Computed values

compound  space group  case  theory  result  expt.
Ag2CuIn9  C2/m  -  GGA-PBEsol  unit cell dimension a 16.97 Å; b 6.548 Å; lattice constant c 4.907 Å; calculated density 8.001 g/cc; mean nearest-neighbor separation 2.850 Å; lattice parameter β (conventional cell) 92.11 deg  -
In3Al2PSb4  C2  +3% biaxial strain in the (001) plane, other dimensions held  r2SCAN50  calculated energy band gap 2.55 eV  -
tetragonal TiRh  -  -  r2SCAN-L  calculated energy band gap 0.00 eV  TiRh (phase not stated): band gap = 0 eV (a metal, no gap)
YMnRh2  Pmmm  -  r²SCAN  total magnetic moment per atom 0.00 μ_B/atom  -
Ru$_{2}$Al$_{3}$  I4/mmm  [100] axis strained uniaxially by +0.75%  rSCAN  calculated energy band gap 0.00 eV  -
antiperovskite Ca$_{3}$SnO  -  -  MACE-MPA-0 (machine-learned potential)  average volume per atom 23.1 Å³/atom  volume = 22.59 Å³/atom (diffraction)
CS$_{2}$  Cmce  (010) plane strained biaxially by +1.5%  r2SCAN+D3(BJ)  calculated E$_{g}$ (direct) 3.336 eV  -
GdC$_{2}$  C2/m  -  GGA-PBEsol  calculated density 7.608 g/cc; mean nearest-neighbor separation 1.687 Å; unit cell dimension a 5.145 Å; b 5.098 Å; lattice constant c 6.157 Å; lattice parameter β (conventional cell) 101.5 deg  GdC2 (I4/mmm): density = 6.94 g/cm³ (X-ray density)